DFT results

Task: estimate the r²SCAN+rVV10 with HSE06 band edges result for the SiO2(10-10) (P3_221)/AlInN2(010) (Pmc2_1) [wurtzite (10-10)] interface.
Answer: valence band discontinuity ΔEv (positive if higher in SiO2) -2.37 eV and conduction band discontinuity ΔEc (positive if higher in SiO2) 2.98 eV

Task: estimate the r²SCAN+rVV10 result for Fm-3m Ir(100) on I4/mcm W2B(001).
Answer: interface separation energy 7.50 J m⁻², minimum interfacial distance 2.59 Å and work function difference (Ir minus W2B) 0.563 eV

As measured, Ni2YSi2 (I4/mmm) has a volume of 14.97 Å³/atom (diffraction).
Q: What does DFT-r2SCAN give for Ni2YSi2 (P4/nmm)?
A: The atomic volume is 14.7 Å³ per atom.

Task: estimate the DFT-r2SCAN result for Cd on GaP(110).
Answer: energy per unit interface area 0.724 J m⁻²

Q: What does r²SCAN+rVV10 give for P-6m2 WN(10-10) on Fm-3m CaSe(100) (remark: this method failed a lab check: work of separation)?
A: The interface separation energy is 0.635 J m⁻².

Task: estimate the DFT-r2SCAN result for Hf2B2C (R-3m).
Answer: in-plane strain for the best match to the AlN(0001) substrate without symmetry breaking 2.9 %, minimum coincidence cell area A_min on AlN(0001) for misfit up to 2% 109 Å², lattice mismatch strain with AlN(0001) for the best simple match that retains symmetry 2.9 % and misfit strain for the best simple lattice match to AlN(0001) 2.9 %

Q: What does r²SCAN+rVV10 give for K(110) (Im-3m) on Ba3SnO(110) (Pm-3m)?
A: The interface separation energy is 0.338 J m⁻², the minimum interfacial distance is 2.76 Å and the work function difference (K minus Ba3SnO) is 0.638 eV.

Task: estimate the r²SCAN+rVV10 with HSE06 band edges result for a vertical PdS2/PtS2 heterostructure of monolayers.
Answer: conduction band discontinuity ΔEc (positive if higher in PdS2) 0.197 eV